Calculated properties

| crystal | symmetry | system | theory | result | lab value |
|---|---|---|---|---|---|
| ZnO | F-43m | +2.4% biaxial strain in the (001) plane | PBE | strain-induced change in total energy 4.187 meV per atom; average in-plane stress (tensile positive) 2.237 GPa | - |
| SrHgO₂ | R3̄m | +0.75% isotropic strain within the (0001) plane | PBEsol | bulk modulus 60 GPa | - |
| C | Fd-3m | at 3 GPa | PBEsol | mean atomic volume 5.6 Å^3/atom | C (Fd-3m) at ambient pressure: volume = 5.67 Å³/atom (293 K, diffraction) |
| LiAsO₃ | R3̄c | - | SevenNet-l3i5+D3(BJ) (machine-learned potential) | E_form -1.38 eV atom⁻¹ | - |
| MgZn₂S₃ | I4̄m2 | - | MS2 | electron effective mass 0.22 m0 | - |
| NaN₃ | R3̄m | - | PBEsol | hole eff. mass (directional harmonic avg.) 2.232 m0; stiffness matrix element C11 34.92 GPa; stiffness matrix element C12 12.72 GPa; stiffness matrix element C13 20.43 GPa; stiffness matrix element C33 95.08 GPa | - |
| Ga₂AlP₂N | I4̄m2 | - | PBEsol | wavenumber of the lowest-lying optical phonon at the Brillouin zone centre (negative if imaginary) 108.6 1/cm | - |
| CaCN₂ | R3̄m | (0001)-plane biaxial strain: +1.6%, cell clamped out of plane | HSE06@PBE | theoretical lowest direct bandgap 5.510 eV | - |